Task: estimate the PBEsol result for Ge2SnS2Se (Imm2).
Answer: theoretical density 5.225 g/cc, mean nearest-neighbour distance 2.668 Å, cell parameter a 3.902 Å, unit-cell parameter b 5.570 Å, length of lattice vector c 11.90 Å and mean distance d_avg of the 6 nearest atoms from the Ge site 2.756 Å

Task: estimate the PBE+U result for CsKCrF5 (Cmcm).
Answer: maximum atom-resolved spin moment 2.890 μB

Task: estimate the Stillinger-Weber (force field) result for Cd2ZnS3 (I-4m2).
Answer: V/N 23.0 Å^3/atom

Q: What does SevenNet-0 (machine-learned potential) give for HfTi2Nb2N5 (R3m)?
A: The bulk elastic modulus is 271 GPa.

Q: What does PBEsol give for CsRbSiBrI5 (Imm2)?
A: The formation enthalpy is -1.08 eV/atom.

Q: What does PBE give for Pb3Ge5 (P3m1)?
A: The V/N is 29.5 Å^3/atom.

Task: estimate the LDA result for ScAl3O6 (R3) (-1% biaxial strain in the (0001) plane).
Answer: directionally averaged hole effective mass (harmonic mean) 2.646 m₀

Task: estimate the PET-MAD-S 1.6 (machine-learned potential) result for AgSi4 (Fmmm).
Answer: Debye temperature from elastic constants 323.4 K

Q: What does PET-OMat-S (machine-learned potential) give for HfTiO4 (P21212) (-3% biaxial strain in the (001) plane)?
A: The V/N is 11.1 Å^3/atom.

Task: estimate the PBE+D3(BJ) result for Se5Te (C2) (+1.5% biaxial strain in the (010) plane) (remark: doubtful: the gap is so narrow that the bands may be inverted).
Answer: m_e* 0.07 m₀

Task: estimate the HSE06@PBE result for InAlO3 (R3c).
Answer: calculated direct gap E_g,dir 4.036 eV

Q: What does PET-MAD-S 1.6 (machine-learned potential) give for Ge5HfN8 (I-4)?
A: The formation enthalpy is -0.35 eV/atom.

Q: What does SevenNet-l3i5 (machine-learned potential) give for ordered Sn0.2Ge0.8 (I-4m2) ([100], [001] shear strain component = +1.5%)?
A: The strain energy per atom is 0.376 meV per atom and the shear stress is 0.310 GPa.

Q: What does PBEsol give for MnCo3 (P4/mmm)?
A: The V/N is 11.0 Å^3/atom.

Task: estimate the PBE result for ordered PbZr0.5Ti0.5O3 (Pmm2).
Answer: V/N 14.4 Å^3/atom

Task: estimate the PBE result for ScBa2Ag3O7 (Pmmm) (8 GPa).
Answer: D(E) averaged from about 0.4 eV below to about 0.4 eV above E_F 0.172 states/eV per atom

Q: What does PBE give for YSc2Ga2N5 (R3m) (fixed YSc2In2N5 cell)?
A: The mean nearest-neighbour distance is 2.287 Å and the mean distance d_avg of the 6 nearest atoms from the Ga site is 2.298 Å.

Q: What does PBE give for BiAl3O6 (Pm)?
A: The directionally averaged hole effective mass (harmonic mean) is 1.016 m₀.

Q: What does LDA give for HfZrTiSiO8 (P2) (under biaxial strain of -2% in the (100) plane)?
A: The strain energy per atom is 6.486 meV per atom and the mean in-plane stress σ_∥ (positive = tensile) is -4.499 GPa.

Task: estimate the PBEsol result for B8N7P (Fmm2).
Answer: calculated energy gap 2.03 eV

In the lab, Ba2H3NO6 (P-62m) shows a volume of 13.09 Å³/atom (150 K, diffraction).
Task: estimate the MACE-MPA-0 (machine-learned potential) result for Ba2H3NO6 (P-62m).
Answer: V/N 13.8 Å^3/atom

Experiment gives SnO2 (P42/mnm) a highest zone-centre phonon of 782 cm⁻¹ (rutile, single crystal, B2g, Raman active).
Q: What does SCAN give for rutile SnO2 (P4_2/mnm) (remark: without LO-TO splitting)?
A: The maximum zone-center phonon frequency (no LO-TO splitting) is 778 1/cm.

Q: What does SCAN give for HfZr2WN4 (P3m1) (4.5 GPa)?
A: The D(E) averaged from about 0.2 eV below to about 0.2 eV above E_F is 0.386 states/eV per atom.

Task: estimate the HSE06 result for spinel Ge3N4 (+1% axial strain in the [110] direction).
Answer: calculated direct gap E_g,dir 3.069 eV

Task: estimate the PET-MAD-S 1.6 (machine-learned potential) result for Ti2VCN2 (C2) (Imm2 ordering).
Answer: ΔE vs. Immm order -5.721 meV per atom

Q: What does optB88-vdW give for Sn5CdO6 (P4mm) (on the lattice of Sn5ZnO6)?
A: The calculated energy gap is 0.00 eV.

Q: What does PBE+D3(BJ) give for VMoS4 (P-6m2)?
A: The net magnetization is 0.13 μB/atom.

Task: estimate the PBEsol result for Mg2AsCl (P3m1) (remark: doubtful).
Answer: static ε_r 14.7

Task: estimate the PBE result for Hf2GeTiO8 (P-4m2).
Answer: cell parameter a 3.480 Å, length of lattice vector c 10.69 Å, theoretical density 7.768 g/cc and mean nearest-neighbour distance 1.969 Å

Q: What does LDA give for CuO (P6_3mc)?
A: The total DOS at the Fermi energy is 1.056 states/eV per atom and the average v_F is 2.573 10⁵ m/s.

Q: What does rSCAN give for ordered W0.5Mo0.5O3 (P2_1) (remark: doubtful)?
A: The m_e* is 0.54 m₀.

Q: What does PBE+D3(BJ) give for ordered HfBr1.5Cl1.5 (Cm) (under biaxial strain of -1% in the (001) plane)?
A: The cell parameter a is 5.976 Å, the unit-cell parameter b is 10.81 Å, the length of lattice vector c is 6.398 Å, the theoretical density is 5.649 g/cc, the mean nearest-neighbour distance is 2.534 Å and the shortest Cl nearest-neighbour distance is 2.460 Å.